Computed values

| Crystal | Symmetry | Functional | Remark | Result | experiment |
|---|---|---|---|---|---|
| Na3FeRh2O6 | C2/m | HSE06 | - | computed smallest valence-to-conduction band separation at the same k-point 3.01 eV | - |
| NpSe<sub>4</sub>Cl<sub>6</sub> | P-1 | r2SCAN+rVV10 | - | computed smallest valence-to-conduction band separation at the same k-point 0.80 eV; computed band gap with SOC 0.61 eV | - |
| PtRb<sub>2</sub>F<sub>8</sub> | C2/m | r2SCAN | - | computed smallest valence-to-conduction band separation at the same k-point 0.26 eV; computed band gap with SOC 0.32 eV | - |
| KNiGa2(PO4)3·2H2O | C2/c | r2SCAN+U | - | computed smallest valence-to-conduction band separation at the same k-point 4.82 eV | - |
| Ca2PtIrO6 | C2/m | HSE06 | - | computed smallest valence-to-conduction band separation at the same k-point 1.55 eV | - |
| AlFeGd<sub>3</sub>S<sub>7</sub> | P6<sub>3</sub> | HSE06 | - | computed smallest valence-to-conduction band separation at the same k-point 2.69 eV | - |
| K2ZnSi | Cmcm, no. 63 | HSE06 | - | computed smallest valence-to-conduction band separation at the same k-point 1.07 eV; computed band gap with SOC 0.77 eV | - |
| Rb<sub>6</sub>GeBr<sub>8</sub> | R-3 | HSE06 | - | computed smallest valence-to-conduction band separation at the same k-point 4.61 eV; computed band gap with SOC 4.47 eV | - |
| C14H8Cl2 | P-1 | HSE06 | - | computed smallest valence-to-conduction band separation at the same k-point 2.35 eV; computed band gap with SOC 2.26 eV | - |
| C<sub>20</sub>H<sub>20</sub>N<sub>2</sub>O<sub>6</sub> | P-1 | HSE06 | - | computed smallest valence-to-conduction band separation at the same k-point 3.37 eV; computed band gap with SOC 2.87 eV | - |
| SnPuCsSe<sub>3</sub> | P2<sub>1</sub>/m | HSE06 | - | computed smallest valence-to-conduction band separation at the same k-point 1.44 eV | - |
| CaBr2·2H2O | C2/m | HSE06 | - | computed smallest valence-to-conduction band separation at the same k-point 5.93 eV; computed band gap with SOC 5.85 eV | - |
| CsKAuSb | P21/m | r2SCAN+rVV10 | - | computed smallest valence-to-conduction band separation at the same k-point 1.01 eV; computed band gap with SOC 0.87 eV | - |
| NiCuF<sub>4</sub> | Cmmm | HSE06 | - | computed smallest valence-to-conduction band separation at the same k-point 3.68 eV | - |
| C2H6PONSCl2 | P-1 | r2SCAN+rVV10 | - | computed smallest valence-to-conduction band separation at the same k-point 4.46 eV | - |
| PuTbEu<sub>2</sub>O<sub>6</sub> | C2/m | HSE06 | 4f levels left out | computed smallest valence-to-conduction band separation at the same k-point 0.16 eV | - |
| CdHClF2 | P2_1/m, no. 11 | HSE06 | - | computed smallest valence-to-conduction band separation at the same k-point 4.28 eV; computed band gap with SOC 4.07 eV | - |
| Eu6UO12 | R-3 | HSE06 | - | computed smallest valence-to-conduction band separation at the same k-point 3.27 eV | - |
| Ba<sub>4</sub>PHS<sub>2</sub> | Imma | HSE06 | - | computed smallest valence-to-conduction band separation at the same k-point 1.36 eV; computed band gap with SOC 1.35 eV | - |
| PuFr<sub>2</sub>O<sub>5</sub> | P4/mmm | HSE06 | - | computed smallest valence-to-conduction band separation at the same k-point 2.24 eV; computed band gap with SOC 1.52 eV; computed minimum vertical band gap in the presence of SOC 1.70 eV | - |
| KAgCO3 | Pcca | HSE06 | - | computed smallest valence-to-conduction band separation at the same k-point 3.89 eV; computed band gap with SOC 3.77 eV | - |
| IrTlH<sub>2</sub>Cl<sub>8</sub> | P-1 | HSE06 | - | computed smallest valence-to-conduction band separation at the same k-point 2.12 eV; computed band gap with SOC 1.98 eV; computed minimum vertical band gap in the presence of SOC 2.05 eV | - |
| In<sub>2</sub>LaLiCl<sub>6</sub> | C2/m | HSE06 | - | computed smallest valence-to-conduction band separation at the same k-point 3.89 eV; computed band gap with SOC 3.75 eV | - |
| GdEu<sub>2</sub>SbO<sub>6</sub> | I4/m | HSE06 | - | computed smallest valence-to-conduction band separation at the same k-point 2.42 eV | - |
| EuBa<sub>3</sub>Br<sub>4</sub>F<sub>4</sub> | P4mm | HSE06 | - | computed smallest valence-to-conduction band separation at the same k-point 3.32 eV | - |
| LiNd5S8 | I-4 | r2SCAN | 4f levels left out | computed smallest valence-to-conduction band separation at the same k-point 2.21 eV | - |
| BaNb2O6 | Pmma | HSE06 | - | computed smallest valence-to-conduction band separation at the same k-point 3.89 eV; computed band gap with SOC 3.26 eV | BaNb2O6 (C2221): band gap = 3.84 eV (powder, diffuse reflectance) |
| V<sub>2</sub>TiBaO<sub>8</sub> | P-3m1 | HSE06 | - | computed smallest valence-to-conduction band separation at the same k-point 3.76 eV; computed band gap with SOC 3.75 eV | - |
| KRuP<sub>2</sub>O<sub>8</sub> | P-1 | HSE06 | - | computed smallest valence-to-conduction band separation at the same k-point 2.17 eV | - |
| PuY<sub>2</sub>Na<sub>3</sub>O<sub>6</sub> | C2/m | HSE06 | - | computed smallest valence-to-conduction band separation at the same k-point 2.95 eV | - |
| C<sub>8</sub>F<sub>8</sub> | I4<sub>1</sub>/a | HSE06 | - | computed smallest valence-to-conduction band separation at the same k-point 5.59 eV; computed band gap with SOC 5.55 eV | C8F8 (fluorographene): optical gap = 3.8 eV (298 K, sheets dispersed in acetone, band-to-band emission peak, photoluminescence) |
| RaBi2O4 | C2/m | r2SCAN+rVV10 | - | computed smallest valence-to-conduction band separation at the same k-point 3.02 eV; computed band gap with SOC 2.84 eV | - |